How well do first-principles methods describe C8H16O4 (I4)?

### Volume
| source | value | notes |
|---|---|---|
| r2SCAN+rVV10 | 7.59 Å³/atom | calculated |
| lab | 8.06 Å³/atom | 150 K, diffraction |